Simulation summary

With r2SCAN, we obtain for tetragonal SnV2 (I4/mmm) (+4.5% equibiaxial strain in (001), other strain components zero) a calculated band gap of 0.0 eV. With vdW-DF3-opt2, we obtain for hexagonal RuSrO3 (P63mc) (under an applied pressure of 20 GPa) a calculated band gap of 0.0 eV. As measured, RuSrO3 (Pnma) at ambient pressure has a band gap of 0 eV (a metal, no gap). With HSE06, we obtain for monoclinic Sn3Ge5Se8 (Cm) (Cm chemical order, 25% hetero-pairs) a calculated band gap of 1.1 eV. Calculations on tetradymite-type Sb2SeTe2 (-3% equibiaxial strain in (11-20), other strain components zero) with r2SCAN+D3(BJ) yield a calculated band gap of 0.0 eV. As measured, unstrained Sb2SeTe2 (R-3m) has a band gap of 0.34 eV (296 K, optical transmission). Calculations on trigonal B4NP2As (P3m1) with HSE06 yield a calculated band gap of 0.6 eV. With HSE06, we obtain for rhombohedral BiFeO3 (R3c) (remark: doubtful: the k-points may have missed a band edge, or a crossing of bands) a calculated band gap of 3.5 eV. Calculations on triclinic C2H8ClNOSi (P-1) with rVV10 yield a calculated band gap of 4.6 eV. Calculations on Ta3N5 (Cmcm) (+1% biaxial strain in the (100) plane) with WC yield a calculated band gap of 1.2 eV. With optB88-vdW, we obtain for rhombohedral PtSr2Ge (R3m) a calculated band gap of 0.0 eV. Calculations on tetragonal ReTa2 (I4/mmm) (lattice fixed to that of Ta2Cr) with HSE06 yield a calculated band gap of 0.0 eV. Calculations on 1T-PtS2 ([1-100], [0001] shear strain component = +2.25%) with r2SCAN+D3(BJ)-ATM yield a calculated band gap of 0.8 eV. When unstrained PtS2 (P-3m1) is measured, the band gap is 0.7 eV (powder, quoted from Hulliger). Calculations on tetragonal AuAgIr4Y6 (I4/mmm) with GAM yield a calculated band gap of 0.0 eV. With HSE06, we obtain for rhombohedral Li4CaAs2 (R-3m) a calculated band gap of 1.6 eV. With HSE06+D3(BJ), we obtain for trigonal Sn3Zr2S6Se4 (P3m1) a calculated band gap of 1.3 eV. Calculations on Ta (Im-3m) (+1% biaxial strain in the (111) plane, other dimensions held) with LAK yield a calculated band gap of 0.0 eV. When unstrained Ta (Im-3m) is measured, the band gap is 0 eV (a metal, no gap). With HSE06, we obtain for orthorhombic CrTi3CN (Amm2) (parallel spin configuration) a calculated band gap of 0.0 eV. With HSE03, we obtain for monoclinic Sn2HgZnCu4Se6Te2 (Cm) (+1.5% strain applied along the [010] axis) a calculated band gap of 0.2 eV. Calculations on alpha-N (Pa-3) ([001], [110] shear strain component = +0.75%) with HSE06+D3(BJ) yield a calculated band gap of 9.4 eV. In the lab, N2 (Pa-3) shows an optical gap of 8.5 eV (film, 6 K, VUV absorption). Calculations on Cd2TaN3 (C2/m) (+1.6% uniaxial strain along [100]) with M05 yield a calculated band gap of 2.8 eV. With AM05, we obtain for orthorhombic AlCu2Ag2 (Imm2) a calculated band gap of 0.0 eV. With GFN1-xTB (tight binding), we obtain for rhombohedral Pt3PdSe8 (R-3) (under biaxial strain of +2.4% in the (0001) plane) a calculated band gap of 0.0 eV. Calculations on orthorhombic PtVMn4C2 (Immm) with PBEsol yield a calculated band gap of 0.0 eV. With PBEsol, we obtain for rhombohedral SnPbLa2O6 (R3) a calculated band gap of 2.6 eV. With sX-LDA, we obtain for tetragonal Bi2Al3AgSe2 (P-4m2) (remark: doubtful: the gap is so narrow that the bands may be crossed or inverted) a calculated band gap of 0.0 eV. With LDA, we obtain for beta′-ZnCu (under biaxial strain of -1.5% in the (111) plane) a calculated band gap of 0.0 eV. In the lab, unstrained ZnCu (Pm-3m) shows a band gap of 0 eV (metallic, no gap). Calculations on trigonal Al2FeV3C2 (P3m1) with LDA yield a calculated band gap of 0.0 eV. With r2SCAN, we obtain for orthorhombic Al6PdCo5 (Cmmm) (+1.5% strain applied along the [010] axis) a calculated band gap of 0.0 eV. With PBEsol, we obtain for anticotunnite Li2O (+1.5% strain applied along the [001] axis) a calculated band gap of 5.5 eV. In experiments on unstrained Li2O (Fm-3m), the band gap is 8.0 eV. With HSE06+D3, we obtain for monoclinic RuPbO3 (P21/m) (under an applied pressure of 6 GPa) a calculated band gap of 0.9 eV. With HISS+SOC, we obtain for RhPt2Cu4Ni (I4/mmm) (-0.5% biaxial strain in the (001) plane) a calculated band gap of 0.0 eV. Calculations on tetragonal AlNb3 (P4/mmm) ([110], [001] shear strain component = +3%) with r2SCAN yield a calculated band gap of 0.0 eV. Measurements on unstrained AlNb3 (phase not stated) find a band gap of 0 eV (a metal, no gap). With GW (G₀W₀@r2SCAN), we obtain for CrVO4-type GaPO4 (lattice fixed to that of AlPO4) a calculated band gap of 6.7 eV. Experimentally, unstrained GaPO4 (P3121) has a band gap of 7.1 eV.